Calculated properties

Calculations on Bi2 Mg1 Sr2 [Cmc2$_{1}$] with DFT-HSE06 yield a calculated band gap of 0.98 eV.

With DFT-HSE06, we obtain for a film with its surfaces parallel to the (001) planes of Fe2 Ni6 Pd1 (thickness: approx. 7 Å, indexing: ordered cell, substitution: Pt for outermost Ni) a calculated band gap of 0.00 eV.

With rSCAN, we obtain for the (010) surface of orthorhombic BeSiN2 [Pna21] (14.4 Å film) a calculated band gap of 3.96 eV.

Calculations on NbAu6Ni [P4/mmm] with DFT-r2SCAN yield a calculated band gap of 0.00 eV.

Calculations on Cr3 Pt12 V1 [Im$\bar{3}$m] with DFT (LDA) yield a calculated band gap of 0.00 eV.

Calculations on a (001)-oriented surface of Ca2 Ni1 [Cmcm] (6.0-Å-thick slab) with DFT-HSE06 yield a calculated band gap of 0.00 eV.

Calculations on Bi2 O1 S2 [P4/nmm] with DFT (LDA) yield a calculated band gap of 0.82 eV. Experimentally, Bi2 O1 S2 (P4/nmm) has an optical gap of 0.99 eV (from a Tauc plot that assumes a direct transition, at an unstated temperature, by diffuse reflectance, on a powder).

Calculations on a (010)-oriented surface of Ag1 La1 S1 Sr1 Te2 [Cmcm] (14.4-Å-thick slab) with HISS yield a calculated band gap of 2.01 eV.

With DFT (LDA), we obtain for a (100)-oriented surface of Al5 Co1 Cu4 [C2/m] (15.0-Å-thick slab) a calculated band gap of 0.00 eV.

Calculations on a sheet of TaPt2S3Se3 [Cm] (2 layers) with HSE06+D3(BJ) yield a calculated band gap of 0.00 eV.

With HSE06+D3, we obtain for Re1 Se1 Te1 [P$\bar{1}$] a calculated band gap of 1.21 eV.

Calculations on a (010)-oriented surface of As1 Ga2 In2 P3 [Cm] (10.1-Å-thick slab) with DFT-HSE06 yield a calculated band gap of 2.04 eV.

Calculations on a (110)-oriented surface of Mo1 Pd1 Ti2 [Fm$\bar{3}$m] (6.6-Å-thick slab) with DFT-HSE06 yield a calculated band gap of 0.00 eV.

With vdW-DF-cx, we obtain for a film with its surfaces parallel to the (100) planes of La3 Pd1 (thickness of about 7 Å, with substitution of the outermost La by Y) a calculated band gap of 0.00 eV.

Calculations on a (100)-oriented surface of Ba1 Bi4 Mg2 Sr1 [I4mm] (9.3-Å-thick slab) with DFT-PBEsol yield a calculated band gap of 0.00 eV.

With r2SCAN+D3(BJ), we obtain for Br4 H4 Hf4 S1 Te3 [R3m] a calculated band gap of 1.81 eV.

Calculations on a (10$\bar{1}$0)-oriented surface of C2 N1 Zr3 [P$\bar{3}$m1] (5.7-Å-thick slab) with DFT-PBEsol yield a calculated band gap of 0.00 eV.

With PBEsol+DMFT, we obtain for a (11$\bar{2}$0)-oriented surface of Co2 La1 [P6/mmm] (5.8-Å-thick slab) a calculated band gap of 0.00 eV.

Calculations on a (110)-oriented surface of zircon-type ScVO$_{4}$ (4.8-Å-thick slab) with GW (G₀W₀@PBE) yield a calculated band gap of 5.88 eV. When bulk ScVO4 (I41/amd) is measured, the optical gap is 3.49 eV (77 K, lowest band of the luminescence excitation spectrum).

With HSEsol, we obtain for a (010)-oriented surface of In1 Sb3 Se6 [P2$_{1}$/m] (6.1-Å-thick slab) (remark: doubtful) a calculated band gap of 0.68 eV.

With DFT-HSE06, we obtain for O4 Sc4 Se4 Ti1 [C2/m] a calculated band gap of 0.63 eV.

Calculations on Y2OS2 [P21/c] with DFT (LDA) yield a calculated band gap of 2.40 eV.

Calculations on a (11-20) film of PtAu3 (about 7 Å thick ({110} on the underlying cubic axes)) with DFT-HSE06 yield a calculated band gap of 0.00 eV.

Calculations on a (100)-oriented surface of Au1 Ca1 In1 [Pnma] (7.3-Å-thick slab) with DFT-HSE06 yield a calculated band gap of 0.00 eV.